Within revPBE, YGaAl2N4 (P3m1, No. 156) (lattice parameters set to InGaAl2N4 values) is found to have a calculated smallest valence-to-conduction band gap at the same k-point of 2.446 eV.
Within MACE-MPA-0 (machine-learned potential), TaAl (R-3m) is found to have a mean atomic volume of 17 Å3/atom.
ordered In0.5Ga0.5N (P3m1, No. 156) was studied in MACE-MPA-0 (machine-learned potential), where its mean atomic volume equals 14 Å3/atom.
Within MEAM (force field), Cr (Im-3m, No. 229) is found to have a mean atomic volume of 12 Å3/atom. Experiment gives it a volume of 11.99 Å³/atom (diffraction).
Ni2PAs (P-6m2) (+3% biaxial strain in the (0001) plane) was studied in DFT (PBEsol), where its mean atomic volume equals 13 Å3/atom.
Within DFT (PBEsol), NbTi2VS8 (P2/m, No. 10) is found to have a ⟨dNN⟩ (Nb site, 6-fold coordination) of 2.427 Å.
LaTiAl4 (P6/mmm, No. 191) (+1.5% [11-20] uniaxial strain) was studied in r2SCAN+SOC, where its mean atomic volume equals 20 Å3/atom.
Within DFT (PBE), In4As3N (P-43m, No. 215) (lattice parameters set to In4P3N values) is found to have a calculated bandgap of 0.0 eV.